Calculated properties

With r2SCAN+D3, we obtain for monoclinic Hg5KBr11 [C2/m] a computed bandgap energy of 2.5 eV. Calculations on orthorhombic TiPb2SiO6 [Pmn21] with r²SCAN yield a calculated density of 5.90 g/cm³, a ΔE vs. competing phases of 78 meV/atom and a cohesion energy of 5.58 eV per atom. Calculations on rhombohedral Zr2MgCaN4 [R-3m] with HSE yield a Heyd–Scuseria–Ernzerhof (HSE06) bulk modulus B of 185 GPa, a shear modulus calculated with the HSE06 hybrid functional of 133 GPa and an elastic modulus E at the HSE06 level of 322 GPa. Calculations on tetragonal VTiCrO6 [P42nm] with GGA-PBE yield a largest atom-resolved magnetic moment of 2.02 μB, a magnetic polarization J of 0.38 T, a modulus of the electron spin polarization P(E_F) of 100 % and an energetic preference for ferromagnetism over the lowest-lying alternative ordering of 7 meV per magnetic atom. Calculations on CuCo(CO3)2 [P21/c] with r²SCAN yield a largest atom-resolved magnetic moment of 2.57 μB, a magnetic polarization J of 0.00 T and an energetic preference for ferromagnetism over the lowest-lying alternative ordering of -4 meV per magnetic atom. Calculations on cubic InN with mBJ yield a computed mBJ band gap of 0.56 eV. In experiments on InN (F-43m), the band gap is 0.61 eV (zincblende, direct). Calculations on tetragonal Th3Bi2O7Se2 [P4/nmm] with r2SCAN+rVV10 yield a computed minimum direct band gap of 1.03 eV. Calculations on hexagonal ZrHf2 [P-62m] with r²SCAN yield a calculated density of 10.91 g/cm³, a cohesion energy of 6.13 eV per atom and a DOS(E_F) of 0.66 per eV per atom. With GGA-PBE, we obtain for rhombohedral Ru2Sm [R-3m] (remark: 4f moments left out) a net magnetization of 0.0 μ_B/atom. With r²SCAN, we obtain for AgCo3CrSe5 [Pm] a V/N of 21 Å^3/atom. Calculations on NaPdCrF6 [R3] with r2SCAN+rVV10 yield a V/N of 13 Å^3/atom. With r²SCAN, we obtain for orthorhombic Pt2CaNaP2 [Pmc21] a V/N of 20 Å^3/atom. With r²SCAN, we obtain for ErMo2GaAl3 [Fmm2] (remark: 4f moments left out) a net magnetization of 0.0 μ_B/atom. Calculations on orthorhombic Li2S [Pnma] with r2SCANh yield a net magnetization of 0.0 μ_B/atom. With r²SCAN, we obtain for Ba2TiTaO6 [Fm-3m] a formation energy from the elements of -3.3 eV per atom. Calculations on triclinic YNaF4 [P1] with r²SCAN yield a V/N of 12 Å^3/atom. With a learned potential, harmonic, on a structure that the potential relaxed and DFT didn't, we obtain for trigonal Gd3RbO4F2 [P-3] a lowest Γ-point optical phonon frequency from a machine-learned potential (negative if imaginary) of -53 1/cm, a maximum phonon frequency at Γ from a machine-learned interatomic potential (no NAC) of 619 1/cm, a phonon ω_min over cell-doubling q (ML potential, < 0 if imaginary) of -48 1/cm, a MLIP minimum phonon frequency ω_min (negative if imaginary, otherwise 0) of -53 1/cm and a MLIP maximum phonon frequency of 620 1/cm. Calculations on trigonal RePdCl6 [P-31c] with r2SCAN+rVV10 yield a V/N of 24 Å^3/atom. Calculations on orthorhombic Mn2LiN3 [Cmc21] with r²SCAN yield a V/N of 11 Å^3/atom. Calculations on tetragonal Ni2Sr2Li2N3 [I4/mmm] (double counting: following, kelvin: 600) with PBEsol+DMFT at 600 K yield a spectral weight on magnetic ions normalised to the total at the poorer edge of the DMFT energy gap, assigned 0 if there is no gap or a broad band sets it of 0.0 %. With r2SCANh, we obtain for tetragonal AlCuLi4Se4 [I-42m] a V/N of 19 Å^3/atom. With GGA-PBE, we obtain for scheelite-type TcRbO4 [I41/a] a V/N of 20 Å^3/atom. In the lab, it shows a volume of 18.70 Å³/atom (diffraction). With r²SCAN, we obtain for triclinic RuCoSr2O6 [P-1] a V/N of 12 Å^3/atom. Calculations on triclinic AuTl3TeO5 [P-1] with r²SCAN yield a computed bandgap energy of 1.7 eV.